First-principles data

With r2SCAN, we obtain for Al2PAs (space group P3m1, #156) a lattice parameter a of 3.935 Å and a unit-cell parameter c of 19.42 Å.
Calculations on CoNiGeSi (space group P21/m, #11) with PBE yield a lattice parameter a of 5.248 Å, a lattice constant b of 3.277 Å, a unit-cell parameter c of 5.947 Å, a theoretical density of 7.090 g/cm3, a mean distance to the closest neighbouring atom of 2.305 Å and a cell angle beta (conventional cell) of 90.44 degrees.
Measurements on NaGe3P3 (Pmc21) find a = 3.628, b = 8.407, c = 10.332 Å (93 K, diffraction, on the paper's own axes). Calculations on NaGe3P3 (space group Pmc21) with PBE yield a lattice parameter a of 3.670 Å, a lattice constant b of 8.499 Å and a unit-cell parameter c of 10.54 Å.
Calculations on HfTi5N6 (space group P2/m, #10) with PBEsol yield a lattice parameter a of 5.224 Å, a lattice constant b of 3.019 Å, a unit-cell parameter c of 7.367 Å and a cell angle beta (conventional cell) of 90.02 degrees.
In the lab, OsS2 (Pa-3) shows a = 5.63 Å (C2 (pyrite type), diffraction) and a density of 9.47 g/cm³ (cubic). Calculations on erlichmanite (osmium disulfide) with r2SCAN yield a lattice parameter a of 5.644 Å, a theoretical density of 9.395 g/cm3, a mean distance to the closest neighbouring atom of 2.280 Å and a minimum interatomic distance of 2.240 Å.
In experiments on BeSe (F-43m), a = 5.13 Å (sphalerite) and the density is 4.32 g/cm³. With PBEsol, we obtain for zincblende beryllium selenide (space group F-43m, #216) a lattice parameter a of 5.129 Å, a theoretical density of 4.331 g/cm3, a mean distance to the closest neighbouring atom of 2.221 Å and a mean interatomic distance between selenium and its 4 nearest neighbouring atoms of 2.221 Å.
In experiments on FeBO3 (R-3c), a = 4.626, c = 14.493 Å (rhombohedral calcite structure, single crystal). Calculations on calcite-type iron borate with PBEsol yield a lattice parameter a of 4.612 Å and a unit-cell parameter c of 14.32 Å.
Calculations on indium-site lead (Pb_In) (site 1 of 3) in In3Ga2AsSb4 (space group R3m, #160) (16.7% Pb doping) with PBEsol yield a lattice parameter a of 4.450 Å, a unit-cell parameter c of 55.26 Å, a mean dopant-site bond length (CN = 4) of 2.953 Å and a relative change in mean atomic volume of 1.781 %.
When InP (F-43m) is measured, a = 5.87 Å (300 K). With r2SCAN, we obtain for InP (indium phosphide) a lattice parameter a of 5.905 Å.
Calculations on indium-site germanium (Ge_In) (next to 1 As and 3 P) in In2PAs (space group P3m1, #156) (25% Ge doping) with PBEsol yield a lattice parameter a of 4.233 Å, a unit-cell parameter c of 6.654 Å, a mean dopant-site bond length (CN = 4) of 2.483 Å and a relative change in mean atomic volume of -3.496 %.
Calculations on magnesium-site gallium (Ga_Mg) (site 1 of 3) in wadsleyite (magnesium orthosilicate) (space group Imma, #74) (1 in every 8 substituted) with PBEsol yield a lattice parameter a of 5.774 Å, a lattice constant b of 11.50 Å, a unit-cell parameter c of 8.337 Å, a mean dopant-site bond length (CN = 6) of 2.151 Å and a relative change in mean atomic volume of 2.371 %.
In experiments on Bi3Se4 (R-3m), a = 4.23, c = 40.4 Å (powder XRD). With PBE+D3(BJ), we obtain for Bi3Se4 (space group R-3m, #166) a lattice parameter a of 4.325 Å, a unit-cell parameter c of 36.76 Å, a theoretical density of 7.889 g/cm3, a mean distance to the closest neighbouring atom of 2.912 Å and a mean interlayer d-spacing of 12.25 Å.
In experiments on ZnS (phase not stated), the density is 4100 kg/m³ (Ag-activated scintillator). With PBEsol, we obtain for B1 zinc sulphide a lattice parameter a of 5.017 Å, a theoretical density of 5.126 g/cm3, a mean distance to the closest neighbouring atom of 2.508 Å and a mean interatomic distance between sulfur and its 6 nearest neighbouring atoms of 2.508 Å.
Calculations on nitrogen-site carbon (C_N) (site 4 of 4) in TaMoN2 (space group P3m1, #156) (25% C doping) with PBE yield a lattice parameter a of 2.920 Å, a unit-cell parameter c of 11.56 Å, a mean dopant-site bond length (CN = 6) of 2.211 Å and a relative change in mean atomic volume of 1.361 %.
With LDA, we obtain for aluminum-site zinc (Zn_Al) (next to 6 Al and 6 Mg) in Mg3Al4 (space group C2/m, #12) (3.12% Zn doping) (remark: doubtful: the cells may differ in a second way, such as a distortion that only some of them made, so their differences needn't come from the stated change) a lattice parameter a of 10.31 Å, a lattice constant b of 3.029 Å, a unit-cell parameter c of 8.237 Å, a mean dopant-site bond length (CN = 12) of 2.936 Å and a relative change in mean atomic volume of 1.338 %.
Calculations on HfSTe (space group P3m1) with PBE+D3(BJ) yield a lattice parameter a of 3.741 Å, a unit-cell parameter c of 6.248 Å, a theoretical density of 7.417 g/cm3, a mean distance to the closest neighbouring atom of 2.651 Å and a mean interlayer d-spacing of 6.247 Å.